Computed values

| Compound | Symmetry | Case | Method | Remark | Result | lab value |
|---|---|---|---|---|---|---|
| SnCs2BrI5 | I4mm | neutral vacancy on the Cs sublattice (VCs), 36-atom cell, chemical potentials of the pure elements | DFT-PBEsol | - | defect formation enthalpy ΔH_f 4.18 eV | - |
| AlIn2NP2 | P3m1 | (11-20) slab, 3.8 Å slab | PBEsol+D3(BJ) | - | IP 5.48 eV | - |
| CaCl2 | R-3m | two-dimensional crystal, 3L | rev-vdW-DF2 | - | IP 8.08 eV | - |
| ZrHfSr2O6 | P4/mmm | - | DFT-PBE | - | crystal density 6.254 g/cm³; average nearest-neighbor distance 2.245 Å; lattice parameter a 5.879 Å; c lattice constant 4.156 Å; Sr–neighbour distance averaged over the 12 closest atoms 2.939 Å | - |
| TaSeTe | R3m | substitutional Bi on the Se site (BiSe), Bi doping level: 25% | rev-vdW-DF2 | - | DOS near E_F (about ±0.4 eV) 0.746 states/eV per atom | - |
| GeHfO4 | P2_1/m | (010) slab, 3.9 Å slab | DFT-PBE | - | electron affinity (EA) 2.70 eV | - |
| Mo3CrC2N2 | P-3m1 | (11-20) slab, 5.7 Å slab | DFT-PBEsol | doubtful | work function Φ 4.18 eV | - |
| orthorhombic NiGe | - | (010) slab, 7.0 Å slab | DFT-PBE | - | DOS near E_F (about ±0.4 eV) 0.551 states/eV per atom | - |
| LuScO3 | C2/m | (001) slab, 17.6 Å slab | DFT-PBEsol | - | electron affinity (EA) 2.37 eV | - |
| SnCs2Br3I3 | Fmm2 | substitutional Se on the Br site (SeBr) (site 2 of 2), on 1 of 12 sublattice sites | DFT-PBE | - | net spin magnetic moment per cell 1 μB; largest atomic spin magnetic moment 0.383 μB | - |
| rocksalt CsF | - | (110) slab, 12.8 Å slab | PBE+D3 | - | IP 4.51 eV | - |
| MoW2NbSe8 | Imm2 | - | optB88-vdW | doubtful | DOS near E_F (about ±0.4 eV) 0.296 states/eV per atom | - |
| Al4GaInP6 | C222 | - | rSCAN | - | computed maximum gap around the Fermi energy 1.924 eV; computed energy separation between the highest filled and lowest empty states 1.924 eV | - |
| Ti4TeS3 | P-6m2 | - | SCAN | doubtful: it includes the strain energy of another functional's geometry | formation energy -1.33 eV per atom | - |
| phenacite-type Ge3N4 | - | substitutional S on the N site (SN) (site 1 of 2), on 1 of 16 sublattice sites | LAK | doubtful | net spin magnetic moment per cell 0.259 μB; largest atomic spin magnetic moment 0.019 μB | - |
| BaSeS3 | P2_1/m | (100) slab, 21.7 Å slab | DFT-PBEsol | - | IP 4.75 eV | - |
| Ni2PtFe3 | Cmmm | (100) slab, 7.3 Å slab | DFT-PBE | - | surface energy 2.26 J m-2 | - |
| AuLa | Cmcm | substitutional Cu on the Au site (CuAu), doped at 1 in 12, biaxially strained by -0.5% in the (001) plane | DFT-r2SCAN | - | DOS near E_F (about ±0.4 eV) 0.742 states/eV per atom | - |
| PtSnNbS6 | Cm | - | PBE+D3(BJ) | - | cell volume per atom 19.9 Å³/atom | - |
| Pt3Ta | Pmmn | (100) slab, 6.8 Å slab | DFT-r2SCAN | - | average nearest-neighbor distance 2.697 Å; extent of the slab's atomic coordinates along the surface normal 4.658 Å; shortest interatomic distance 2.660 Å | - |
| Sc2InN3 | I4/mmm | (110) surface, 6.9 Å film | DFT-PBE | - | electron affinity (EA) 2.92 eV | - |
| antiferrodistortive TiSrO3 | - | - | DFT-HSE06 | - | computed band gap 3.35 eV | band gap = 3.2 eV (single crystal, 4.2 K, spectroscopic ellipsometry) |
| SrBa2Si6 | P-1 | neutral Sr self-interstitial (Sr(i)), cell size N_atoms = 36 | DFT-PBEsol | - | DOS near E_F (about ±0.4 eV) 0.389 states/eV per atom | - |
| In2NAs | R3m | neutral vacancy on the In sublattice (VIn) (3-fold site), 52-atom cell, chemical potentials of the pure elements | DFT-PBEsol | doubtful | defect formation enthalpy ΔH_f 1.93 eV | - |